First-principles data

Calculations on ZnO (P63/m) with PET-OMAD-S (machine-learned potential) yield a κ_l,avg (300 K) of 9.368 W/m·K, a lattice contribution to the thermal conductivity normal to the c axis at 300 K of 7.081 W/m·K, a lattice contribution to the c-axis thermal conductivity at 300 K of 13.94 W/m·K and a lattice thermal conductivity (κ_xx + κ_yy + κ_zz)/3 at 300 K with one isotope per element of 9.644 W/m·K. In the lab, ZnO (P63mc) shows a thermal conductivity of 54 W/(m K) (single crystal, along c, 300 K). In the lab, ZnO (wurtzite, P63mc) shows a thermal conductivity of 0.54 W/(cm K) (approximate value) and a thermal conductivity of 60 W/(m K) (in the basal plane).
With hybrid DFT (HSE06), we obtain for Pt2Mo-type MoNi2 (Immm) an atomic volume of 11.9 Å^3/atom.
With SevenNet-l3i5 (machine-learned potential), we obtain for dihafnium sulfide (P63/mmc) a lowest zone-center optical phonon frequency (negative if imaginary) of 50.05 cm⁻¹.
With DFT-PBEsol, we obtain for PdAg3 (I4/mmm) a ρ × λ parallel to the c axis of 9.447 10⁻¹⁶ Ω m² and a ΔE relative to Pm-3m of 0.74 meV per atom.
With hybrid DFT (HSE06), we obtain for Lu3S2 (R-3m) a lowest zone-center optical phonon frequency (negative if imaginary) of 77.29 cm⁻¹.
With DFT (r2SCAN), we obtain for Sr3Sc2O5Te (P4/mmm) an effective mass of electrons of 0.48 m₀.
Calculations on MnAu2 (I4/mmm) (on the lattice of TiAu2) with HISS yield a mean density of states in a window of roughly ±0.2 eV centred on E_F of 0.295 states/eV per atom, a DOS spin polarization near E_F of -22.23 % and a largest single-site spin moment (m_max) of 4.527 μ_B. In experiments on unstrained MnAu2 (CaC2 type, I4/mmm), the ordered moment is 3 μB (for Mn).
With DFT-PBEsol, we obtain for AgCuSb2S4 (I-42m) a formation enthalpy of -0.08 eV atom⁻¹.
Calculations on Hg2Be2SSe3 (P3m1) (on the lattice of Cd2Be2SSe3) with DFT (r2SCAN) yield a computed band gap of 0.50 eV.
With r²SCAN-L, we obtain for fluorite-type cobalt disilicide (Fm-3m) an atomic volume of 12.6 Å^3/atom. Experiment gives it a volume of 12.87 Å³/atom (diffraction).
With PET-OMAD-S (machine-learned potential), we obtain for W3Mo (Cmmm) a formation enthalpy of 0.00 eV atom⁻¹.
With HSE06+D3, we obtain for BF2 (P21/c) (at 2 GPa) (remark: doubtful: it relaxed to a cell whose proportions differ from the given one's by over 8%) a computed band gap of 6.79 eV.